Computed values

Ta2N (space group P-31m) by LAK -> ΔEf -0.96 eV/atom; vs measured: formation enthalpy = -270.7 kJ/mol (298.15 K, combustion bomb calorimetry)
BeCd3Se4 (space group P-43m) by r²SCAN+D4 -> ΔEf -0.76 eV/atom
KRbCl2F2 (space group Cmcm) by PET-MAD-S 1.6 (machine-learned potential) -> ΔEf -2.03 eV/atom
Cu2SiSe3 (space group Cmc2_1) by HSE06 -> ΔEf -0.42 eV/atom
InAgNi (space group F-43m) by PBEsol -> ΔEf 0.11 eV/atom
Sn2LaLiO6 (space group R3) by N12 (remark: doubtful: it includes the strain energy of another functional's geometry) -> ΔEf -2.14 eV/atom
Ag2SiSe3 (space group Cmc2_1) by PBEsol -> ΔEf -0.22 eV/atom
Nb2CdMgS7 (space group C2) by PET-OMat-S (machine-learned potential) -> ΔEf -0.75 eV/atom
AlHf2N (space group R-3m) by r²SCAN -> ΔEf -1.10 eV/atom
strontium gallate (space group P2_1) by r²SCAN+D4 (remark: doubtful: it includes the strain energy of another functional's geometry) -> ΔEf -2.48 eV/atom
Ga2ZnGeN4 (space group Pm) by PBEsol -> ΔEf -0.40 eV/atom
SnSiGe4N8 (space group Pm) by HSE06 -> ΔEf -0.13 eV/atom
BiTi2 (space group I4/mmm) by PET-MAD-S 1.6 (machine-learned potential) -> ΔEf -0.21 eV/atom
Zr3S4Te2 (space group P-3m1) by rVV10 -> ΔEf -1.41 eV/atom
SnHgNa2SSe3 (space group Cm) by r²SCAN -> ΔEf -0.75 eV/atom
Ca4CoCuAg2N2 (space group I4/mmm) by r²SCAN -> ΔEf -0.48 eV/atom